DFT results

compound & space group & lab value & theory & cell volume per atom [Å³/atom] \\
\hline
WMn₂B₄ & Immm & - & PBEsol & 8.3 \\
LiAg₂CeF₆ & Fm3̄m & - & r2SCAN+U & 14.6 \\
BiAlO3 & R-3 & - & HSE06 & 16.6 \\
Ce4PtO9 & Fmmm & - & r²SCAN & 13.3 \\
Cu₃Al₄SbSe₆ & R3 & - & r²SCAN & 22.6 \\
Ni3Se4 & Fd-3m & Ni3Se4 (C2/m): volume = 16.79 Å³/atom (diffraction) & r²SCAN & 17.6 \\
Nb₂VO₃ & P4/mmm & - & r²SCAN & 11.8 \\
Sr₃Y₆₈U₂Mo₁₁O₁₄₄ & P1̄ & - & r²SCAN & 13.6 \\
CuAsTe & P2₁3 & - & r²SCAN & 20.7 \\
Cd₃(SH)S₂Cl & C2/c & - & r2SCAN+rVV10 & 23.5 \\
Na4Ni7O16 & P-1 & - & PBEsol & 11.0 \\
Sn₃Ta₂NbS₆ & P6₃ & - & r2SCAN+rVV10 & 20.5 \\
RhPt₄ & I4/m & - & r²SCAN & 15.1 \\
Pd₁₅PtGe₅Te₆ & Cm & - & r²SCAN & 18.5 \\
NaTaTe₂ & P31m & - & r2SCAN+rVV10 & 25.9 \\
FeSi-type osmium monosilicide & - & volume = 13.22 Å³/atom (diffraction) & r²SCAN & 13.5 \\